## CoCu2 [Fm-3m]
MEAM (force field) results
Voigt–Reuss–Hill shear modulus: 49.22 GPa
modulus of elasticity (Hill average): 127.6 GPa
elastic constant C11: 162.2 GPa
elastic constant C12: 75.12 GPa
elastic constant C44: 53.41 GPa

## WMo2C3 [P-6m2], vanadium replacing W, 1 in 4
LDA results
energy of substitution: 0.13 eV

## ordered W0.5Mo0.5Si2 [Cmmm], (010) facet, 11.7 Å film
PBEsol results
WF: 4.49 eV

## CuPt-ordered InP0.5As0.5, (11-20) facet, 4.2 Å film
HSE06@PBE results
calculated band-gap energy: 2.24 eV

## Fe2CoNiB4 [Pm], Ga substituting for Fe (site 2 of 2), 12.5% Ga
PBEsol results
density of electronic states g(E) within roughly 0.4 eV on either side of the Fermi level: 0.481 states/eV per atom
spin polarisation near the Fermi level: -5.80 %
total spin magnetic moment of the cell: 0.858 μB
maximum site-projected spin moment: 0.409 μB

## ordered SnS0.5Se1.5 [Pc], sheet, 1 layer
rev-vdW-DF2 results
remark: doubtful
IP: 6.21 eV

## MoAl5 [P6322], Si substituting for Al (site 2 of 3), 1 in 30
PET-OMAD-S (machine-learned potential) results
energy of substitution: 0.32 eV

## HfSeTe, sheet
PBEsol results
WF: 4.82 eV

## IrPdGe [P4/nmm], (100) facet, 3.8 Å film
RPBE results
calculated band-gap energy: 0.00 eV

## wurtzite GaP [P6_3mc], (10-10) facet, 13.2 Å film
HSE06@PBE results
calculated smallest valence-to-conduction band gap at the same k-point: 2.206 eV
measured: GaP (P63mc): band gap = 2.19 eV (nanostructure, film, 10 K, photoluminescence excitation)

## B1 YAs, (001) facet, 23.0 Å film
r2SCAN results
density of electronic states g(E) within roughly 0.2 eV on either side of the Fermi level: 0.055 states/eV per atom

## FeSe [P6_3/mmc], As replacing Se, 6.25% As
PBEsol results
lattice parameter a: 3.705 Å
length of lattice vector c: 4.869 Å
average distance from the impurity site to the 6 nearest atoms: 2.447 Å
relative change in volume per atom: -1.048 %

## GeAsSe [Pnna]
PET-OMAD-S+D3(BJ) (machine-learned potential) results
enthalpy of formation: -0.11 eV per atom

## NiCuAl2 [P2/m], Zn replacing Al (next to 6 Al, 2 Cu and 4 Ni), 1 in 16
PBEsol results
energy of substitution: 0.32 eV

## half-Heusler YAuSn, (110) facet, 7.0 Å film
r2SCAN results
WF: 4.13 eV

## Mg2Cd2SeTe3 [Pmmm], neutral Se-on-Te antisite defect (next to 2 Cd and 4 Mg), 32-atom cell, from the pure elements
MACE-MPA-0 (machine-learned potential) results
formation energy E_f: -0.48 eV

## CoGa3 [P4_2/mnm], (100) facet, 9.4 Å film
PBE results
E_surf: 1.45 J m⁻²

## Pd3Zn [P6_3/mmc], (0001) facet, 9.0 Å film
PBE results
calculated band-gap energy: 0.00 eV

## rhombohedral GeTe
HSE06@PBE results
calculated smallest valence-to-conduction band gap at the same k-point: 0.762 eV

## C15 CaAl2 [Fd-3m], Cd replacing Al, 1 in 32
PBEsol results
density of electronic states g(E) within roughly 0.4 eV on either side of the Fermi level: 0.511 states/eV per atom

## TiIn [Imma]
r2SCAN results
remark: doubtful: it includes the strain energy of another functional's geometry
enthalpy of formation: -0.17 eV per atom

## ordered In0.5Ga0.5Se [P-6m2], Hg replacing In, 1 in 8
optB88-vdW results
remark: doubtful: it includes the strain energy of another functional's geometry
energy of substitution: 1.24 eV

## w-BN, (10-10) facet, 6.6 Å film
PBE0@PBE results
CBM depth below vacuum: 0.73 eV
measured: BN (cubic, F-43m): electron affinity = -0.3 eV

## NaBiF4 [R-3m]
PBE results
Voigt–Reuss–Hill shear modulus: 22.89 GPa
modulus of elasticity (Hill average): 58.76 GPa
elastic constant C11: 102.3 GPa
elastic constant C12: 44.61 GPa
elastic constant C13: 23.12 GPa